Task: estimate the DFT-r2SCAN result for CrTaF6 (Fm-3m).
Answer: average volume per atom 17.8 Å³/atom

Task: estimate the HISS result for Pd2PtSn (P4/mmm) (-1.5% biaxial strain in the (001) plane).
Answer: average volume per atom 15.7 Å³/atom

Task: estimate the DFT (LDA) result for Hg2Zn2SSeTe2 (Cmm2, no. 35).
Answer: average volume per atom 26.5 Å³/atom

Task: estimate the DFT-r2SCAN result for CsAuSe3 (C2/c).
Answer: average volume per atom 33.0 Å³/atom
In the lab, CsAuSe3 (C2/c) shows a volume of 31.67 Å³/atom (diffraction).

Q: What does DFT-PBEsol give for Y2Sc2CAs2 (I4/mmm)?
A: The average volume per atom is 19.6 Å³/atom.

Task: estimate the MACE-MPA-0 (machine-learned potential) result for Sr2CaZn2P4 (C2/m).
Answer: average volume per atom 22.3 Å³/atom

Task: estimate the WC result for Al6ZnCuLa2 (P4mm, no. 99).
Answer: average volume per atom 19.5 Å³/atom

Task: estimate the r2SCAN+D3(BJ)-ATM result for AuRb3CsICl2 (Pm, no. 6).
Answer: average volume per atom 42.0 Å³/atom

Task: estimate the DFT-r2SCAN result for Na2Cs4AsP (P-6m2, no. 187).
Answer: average volume per atom 39.9 Å³/atom

Task: estimate the HISS+SOC result for TaTiN (P4/nmm).
Answer: average volume per atom 12.4 Å³/atom

Task: estimate the DFT-r2SCAN result for Sn2Ni5MnN2 (I4/mmm, no. 139).
Answer: average volume per atom 11.8 Å³/atom

Q: What does DFT-PBEsol give for GaPtCa2O6 (R-3, no. 148) (at a pressure of 8 GPa)?
A: The average volume per atom is 10.7 Å³/atom.

Q: What does DFT-PBEsol give for Pt4Mo (I4/m, no. 87) ((001)-plane biaxial strain: -0.5%)?
A: The average volume per atom is 14.9 Å³/atom.

Q: What does rev-vdW-DF2 give for SiSb2Te4 (R-3m, no. 166)?
A: The average volume per atom is 30.3 Å³/atom.

Task: estimate the DFT-HSE06 result for Cd2ZnPbSe2Te2 (Cm, no. 8).
Answer: average volume per atom 31.5 Å³/atom

Task: estimate the DFT-r2SCAN result for ScY2AgC (P4/mmm, no. 123).
Answer: average volume per atom 21.7 Å³/atom

Task: estimate the SCAN result for CdCa2NSb (P4/mmm, no. 123).
Answer: average volume per atom 21.5 Å³/atom

Task: estimate the DFT-HSE06 result for W2TaVC2 (Cm).
Answer: average volume per atom 12.3 Å³/atom

Q: What does AM05 give for Ge3Si (P3m1, no. 156) ((0001)-plane biaxial strain: -1%)?
A: The average volume per atom is 21.9 Å³/atom.

Task: estimate the DFT-r2SCAN result for Pt2Nb3Ta5 (Amm2, no. 38).
Answer: average volume per atom 17.4 Å³/atom

Q: What does BLYP give for Co2ScBSi (Fmm2, no. 42)?
A: The average volume per atom is 12.3 Å³/atom.

Task: estimate the MACE-MPA-0 (machine-learned potential) result for Zn3HgS2Te2 (P3m1, no. 156).
Answer: average volume per atom 26.4 Å³/atom

Task: estimate the PET-OMAD-S (machine-learned potential) result for Pt2Cs4S2TeSe (Cm, no. 8) (at a pressure of 4 GPa).
Answer: average volume per atom 27.8 Å³/atom

Task: estimate the DFT (LDA) result for SiSSe (Ima2) (remark: doubtful: it relaxed to a cell whose proportions differ from the given one's by over 8%).
Answer: average volume per atom 24.7 Å³/atom